First-principles data

ZrP2O7 in Pnnm, (001) surface, 8.2 Å film
functional: DFT-LDA
ionization energy: 7.5 eV

monoclinic TiVO4 (titanium vanadium oxide) in P21/m, No. 11, (010)-oriented surface, 3.7 Å film
functional: HISS
ionization energy: 7.6 eV

rock-salt SnSe in Fm-3m, (001) surface, 14.9 Å film
functional: DFT (r2SCAN)
ionization energy: 4.0 eV
measured: SnSe (orthorhombic (GeS-type, Pnma)): ionisation energy 4.92 eV ((100) face, XPS secondary cut-off)

rhombohedral H3OBr in R3m, No. 160, nanosheet, 3 layers
functional: rVV10
remark: doubtful
ionization energy: 7.6 eV

rhombohedral SrPdF6 (strontium palladium fluoride) in R-3m, No. 166, (11-20)-oriented surface, 3.6 Å film
functional: hybrid DFT (HSE06)
ionization energy: 9.9 eV

rhombohedral ScGeBiTe4 in R3m, No. 160, nanosheet, 1 layer
functional: EV93
remark: doubtful
ionization energy: 5.4 eV

monoclinic ordered Mg0.25Cd0.75S0.25Se0.75 in Cm, No. 8, (010)-oriented surface, 8.5 Å film
functional: hybrid DFT (HSE06)
ionization energy: 6.6 eV

tetragonal Na2FrSbS4 in I-42m, No. 121, (100)-oriented surface, 11.0 Å film
functional: hybrid DFT (HSE06)
ionization energy: 6.5 eV

monoclinic NbTlOBr4 in C2, No. 5, nanosheet, 1 layer
functional: rVV10
ionization energy: 6.8 eV

Hf2CN4 in P-3m1, (11-20) surface, 5.3 Å film
functional: DFT (r2SCAN)
ionization energy: 5.0 eV

CuNb2O6 (copper niobium oxide), thin (100)-oriented layer, about 11 Å thick (on the ordered crystal's own axes), with S for the outermost O
functional: hybrid DFT (HSE06)
remark: doubtful
ionization energy: 7.0 eV

monoclinic HgAg2GeSSe3 in Cm, No. 8, (010)-oriented surface, 16.6 Å film
functional: HISS
ionization energy: 6.7 eV